Calculated properties

WSTe (space group #186)
functional: PBE+D3(BJ)
formation energy: -0.46 eV/atom

rocksalt barium selenide
functional: PET-OMat-S (machine-learned potential)
volume: 37.4 Å³/atom
expt.: volume = 35.94 Å³/atom (diffraction)

RhPt3O8 (space group P2/m)
functional: PBE
volume: 11.0 Å³/atom

lanthanum titanium trioxide (space group #164), under an applied pressure of 5 GPa
functional: PBE
lattice constant a: 3.670 Å
lattice constant c: 11.05 Å
density: 6.051 g/cm³
mean distance to the nearest neighbour: 2.164 Å
shortest distance from Ti to its first shell of neighbours: 1.938 Å
longest distance from Ti to its first shell of neighbours: 2.150 Å

1T-hafnium diselenide (space group #164)
functional: PBE+D3(BJ)
lattice constant a: 3.715 Å
lattice constant c: 6.078 Å
density: 7.689 g/cm³
mean distance to the nearest neighbour: 2.666 Å
shortest distance from Hf to its first shell of neighbours: 2.666 Å
longest distance from Hf to its first shell of neighbours: 2.666 Å
expt.: a = 3.733, c = 6.146 Å (C6), density = 7.46 g/cm³

potassium hexafluorotitanate (space group #164), strained +1.5% in shear between [11-20] and [1-100]
functional: PBEsol
calculated smallest direct gap: 5.020 eV

Cd2SSe (space group P4/nmm)
functional: LDA (VWN)
remark: doubtful
density of states within about 0.2 eV of the Fermi level: 0.144 states/eV per atom

NaAu3Se2 (space group #164)
functional: vdW-DF-cx
remark: without LO-TO splitting
highest zone-center phonon: 255 cm-1